Computed values

- indium mononitride (R3m): PBEsol (remark: without LO-TO splitting) top optical phonon 573 cm-1; vs experiment: InN (F-43m): highest zone-centre phonon = 457 cm⁻¹ (film, Raman scattering)
- 3R-NbS2 (R3m), +2.25% shear strain between [11-20] and [1-100]: HSE06+D3(BJ) (remark: without LO-TO splitting) top optical phonon 412 cm-1; vs experiment: unstrained NbS2 (3-layer polytype, R3m): highest zone-centre phonon = 450 cm⁻¹ (Raman spectroscopy)
- LaSn (P21/m): HSE06 density of states within about 0.4 eV of the Fermi level 0.585 states/eV per atom
- NaAgF6 (R-3), +2% uniaxial strain along [1-100]: evGW@r2SCAN calculated smallest direct gap 6.803 eV